Computed values

When Ba5YO6 (space group C2/m) is calculated with isotropic Eliashberg theory in r2SCAN, the r2SCAN superconducting transition temperature from isotropic Eliashberg theory including any spin-orbit correction is 0.0 K. We ran r2SCAN on B-Ta2O5 (space group C2/c) and found that its crystallographic density D_x is 8.75 g/cm^3, its decomposition energy (negative if stable) is -112 meV atom⁻¹ and its crystal binding energy relative to isolated atoms is 7.39 eV per atom. In experiments on Ta2O5 (orthorhombic), the density is 8.27 g/cm³. In experiments on Ta2O5 (phase not stated), the cohesive energy is 7.16 eV per atom (atomization enthalpy at 298 K, from measured heats, thermochemical cycle). We ran r2SCAN on SrCaFeTaO6 (space group P21, No. 4) and found that its heat of formation is -2.93 eV per atom. We ran r2SCAN on Co4Ga3Ge (space group Im-3m, No. 229) and found that its modulus of rigidity is 85 GPa and its E-modulus is 221 GPa. We ran r2SCAN+rVV10 on a (001) slab of double perovskite Ca2InTaO6 and found that its surface energy γ is 1.52 J/m2. We ran r2SCAN on Na3Pt4Ge4 (space group I-43m, No. 217) and found that its volume is 20.2 Å³ per atom. When Al2CS (space group I-42d, No. 122) is calculated with strained cells' stresses (r2SCAN), the longitudinal modulus M passed to AMSET is 221 GPa. When CaGa2O4 (space group Pna21) is calculated with r2SCANh, the volume is 12.9 Å³ per atom. Experiment gives it a volume of 12.69 Å³/atom (diffraction). We ran r2SCANh on Sc4In2O9 (space group P-3c1) and found that its optical dielectric constant is 4.11, its lowest Γ-point optical vibrational wavenumber is 90 cm^-1 and its highest zone-centre vibrational frequency including the LO shift is 705 cm^-1. When a (011) slab of beta-HgCrO4 (NM calculation) is calculated with r2SCAN+rVV10, the surface energy γ is 0.42 J/m2. When Hf5CuPb3 (space group P63/mcm) is calculated with r2SCAN, the volume is 21.1 Å³ per atom. We ran r2SCAN on the (001) surface of MgZrSb (space group I4/mmm) and found that its surface energy γ is 0.57 J/m2.